TiGeTe [P4/nmm] was studied in r²SCAN, where its volume equals 21.7 Å³/atom.
MnCoGa2 [Pnma] was studied in r²SCAN, where its volume equals 14.3 Å³/atom. Measurements on MnCoGa2 (Fm-3m) find a volume of 12.47 Å³/atom (diffraction).
NaSrAlTiO<sub>5</sub> [C2] was studied in r²SCAN, where its volume equals 12.2 Å³/atom.
BaTi<sub>2</sub>VCo<sub>3</sub>Sb<sub>4</sub> [R3m] was studied in r²SCAN, where its volume equals 20.3 Å³/atom.